Ni2Cu3Al3 [P-6m2] by PBE -> mean atomic volume 13.3 A^3/atom
CdMnO2 [R-3m], at 15 GPa by LDA (remark: doubtful) -> DOS within ~0.2 eV of E_F 0.177 states/eV per atom, spin polarization P close to the Fermi level 82.10 %
MoSSe [P6_3mc], (0001)-plane biaxial strain: +1.6% by GFN1-xTB (tight binding) (remark: doubtful: it relaxed to a cell whose proportions differ from the given one's by over 8%) -> calculated band gap 0.88 eV [measured: MoSSe (P3m1): optical gap = 1.68 eV (film, 1 layer, photoluminescence)]
In4Te5O [Cm] by r2SCAN -> ρ 5.176 g/cm³, mean distance to the closest neighbouring atom 2.546 Å, lattice parameter along the a axis 7.735 Å, lattice parameter b 12.84 Å, c lattice constant 7.676 Å, β angle of the conventional unit cell 110.5 degrees
ZrAl3-type Pd3Tl [I4/mmm] by PBEsol (remark: doubtful) -> DOS within ~0.2 eV of E_F 0.358 states/eV per atom
Na3AgS2 [Ibam], (001) in-plane biaxial strain of +1%, no out-of-plane cell relaxation by HSE06@PBE -> calculated band gap 3.24 eV
MnFeCo2Ni4 [C2/m], -3.6% uniaxial strain along [001], other dimensions held by MEAM (force field) -> ΔE vs. the undeformed cell 15.88 meV/atom, uniaxial stress (tension positive) -13.34 GPa
ZrW2 [Fd-3m], +2.25% biaxial strain in the (001) plane by EAM (force field) -> mean atomic volume 19.0 A^3/atom [measured: unstrained ZrW2 (Fd-3m): volume = 18.40 Å³/atom (diffraction)]
BaPbZr2O6 [Pmm2], (001)-plane biaxial strain: -3% by LDA -> lattice parameter along the a axis 4.005 Å, lattice parameter b 8.003 Å, c lattice constant 4.305 Å, ρ 7.496 g/cm³, mean distance to the closest neighbouring atom 2.125 Å, shortest O nearest-neighbour distance 1.980 Å
Co2Ni2GeSi3 [Pm] by PBE -> DOS within ~0.2 eV of E_F 0.371 states/eV per atom
Pb3Ti2SnO9 [P4mm], (001)-plane biaxial strain: +0.75% by r2SCAN (remark: doubtful: it includes the strain energy of another functional's geometry) -> ΔE vs. the undeformed cell 0.112 meV/atom
tin ditelluride [P-3m1] by r2SCAN+SOC -> DOS within ~0.2 eV of E_F 0.499 states/eV per atom, average Fermi velocity 9.007 10⁵ m/s
CaScBiTe2Se2 [P2/m] by PBE -> hole effective mass m_h* harmonically averaged over directions 0.389 m₀
Pb4C3Ge [Amm2], (010) in-plane biaxial strain of -3%, no out-of-plane cell relaxation by BLYP -> DOS within ~0.2 eV of E_F 0.240 states/eV per atom, ΔE vs. the undeformed cell 17.39 meV/atom, mean biaxial stress (tension positive) -3.998 GPa
YSc3Ga3N7 [R3m] by BLYP -> hole effective mass m_h* harmonically averaged over directions 0.608 m₀
BaFe2As2O8 [R-3] by PBE+U -> net magnetization 0.61 Bohr magnetons per atom
InAl5As6 [Pmm2] by PBEsol -> mean atomic volume 23.6 A^3/atom
GeBiSbS4 [R3m], (0001)-plane biaxial strain: +2% by rev-vdW-DF2 -> ΔE vs. the undeformed cell 5.335 meV/atom, mean biaxial stress (tension positive) 1.826 GPa
Ta6CN2 [C2/m], (001) in-plane biaxial strain of +2.4%, no out-of-plane cell relaxation by r2SCAN -> mean distance to the closest neighbouring atom 2.198 Å, shortest Ta nearest-neighbour distance 2.197 Å, longest Ta–X distance (X = first-shell neighbor) 2.215 Å
In5GaN6 [P3m1] by PBEsol (remark: doubtful) -> C44 49.85 GPa, ν (Hill average) 0.324, estimated Vickers hardness (empirical correlation) 8.503 GPa, aggregate compressional wave velocity V_P 5.633 km/s, aggregate shear-wave velocity V_S 2.876 km/s, Debye temperature from elastic wave velocities 390.8 K
10H-zinc sulphide, (10-10)-plane biaxial strain: +1.5% by PBE -> hole effective mass m_h* harmonically averaged over directions 0.405 m₀, ΔE vs. the undeformed cell 3.309 meV/atom, mean biaxial stress (tension positive) 1.839 GPa [measured: unstrained ZnS (phase not stated): hole mass = 0.58 m_e (300 K, zincblende and wurtzite not distinguished)]
InAlN2 [P3m1], (0001)-plane biaxial strain: -0.75% by GW (G₀W₀@PBE) -> calculated minimum direct energy gap 2.003 eV [measured: Al0.5In0.5N (alloy, wurtzite, P63mc): optical gap = 2.56 eV (film, sputtered on sapphire, degenerate n-type 10^20-10^21 cm-3, Burstein-Moss shifted)]
TaNbO4 [Cmmm], at 9 GPa by PBEsol -> mean atomic volume 11.3 A^3/atom
lithium iron(III) pyrophosphate [P2_1], (001)-plane biaxial strain: +3% by PBEsol (remark: doubtful) -> calculated band gap 1.00 eV [measured: unstrained LiFeP2O7 (P21): optical gap = 2.58 eV (single crystal, absorption edge in optical transmission)]
In2PAs [P3m1] by PBE -> mean atomic volume 28.3 A^3/atom
Mg2Pb [Fm-3m], +1.5% uniaxial strain along [001] by PET-OMat-S (machine-learned potential) -> mean atomic volume 27.7 A^3/atom [measured: unstrained Mg2Pb (Fm-3m): volume = 26.38 Å³/atom (293 K, diffraction)]
Zr2PtNiSn2 [R3m], uniaxial strain ε = +3% along [1-100] by PBEsol -> calculated minimum direct energy gap 0.937 eV
cubic barium ruthenate by PBEsol -> net magnetization 0.30 Bohr magnetons per atom [measured: saturation moment per atom = 0.16 μB (3C cubic perovskite)]
VSSe, two-dimensional structure by HSE06 (remark: doubtful) -> valence band maximum below the vacuum level 6.67 eV
HgCd7S6Te2 [P3m1] by SevenNet-0 (machine-learned potential) -> bulk elastic modulus 44 GPa
WHfS2Te2 [P3m1] by HSE06 -> calculated band gap 0.00 eV
B1 scandium mononitride, (001)-plane biaxial strain: -2.25% by PET-MAD-S 1.6 (machine-learned potential) -> lowest zone-center optical phonon frequency (negative if imaginary) 328.8 cm-1